Simulation summary

GaF3 (space group R-3c), on the lattice of CrF3; DFT (PBEsol); mean nearest-neighbour (NN) spacing 1.900 Å; mean Ga-site bond distance (CN = 6) 1.900 Å
SnGeS4 (space group P2/m); DFT-LDA (remark: doubtful); average electron effective mass 0.46 m0
InScO3 (space group P3m1), -1.2% biaxial strain in the (11-20) plane; vdW-DF-cx; average electron effective mass 0.35 m0
Cr2CoPd intermetallic (space group P4/mmm); DFT (PBE) (remark: doubtful); cell volume per atom 12.2 A^3/atom
cupric oxide (space group P42/mmc), +1.5% biaxial strain in the (001) plane; MACE-MPA-0 (machine-learned potential); cell volume per atom 11.4 A^3/atom; vs experiment: unstrained CuO (C2/c): volume = 10.13 Å³/atom (diffraction)
boron phosphide, 2D slab; HSE06 hybrid DFT; calculated energy band gap 1.37 eV
Ti4Cr4CN7 (space group Amm2); DFT (PBEsol) (remark: doubtful); max. atomic spin moment ms 2.215 μ_B
hcp Ni (space group P63/mmc), spins alternating (11-20) planes; DFT (PBEsol); max. atomic spin moment ms 0.000 μ_B; vs experiment: Ni (Fm-3m): ordered moment = 0.6 μB (for Ni, reduced to saturation at 0 K)